LAK run on tetragonal Pd-Pb compound PdPb2 (space group I4/mcm) finished: formation energy per atom = -0.15 eV per atom
revPBE+D3 run on orthorhombic MgTe2O5 (space group Pbcn) finished: volume per atom = 14.5 Å3/atom; vs expt.: volume 14.44 Å³/atom (295 K, diffraction)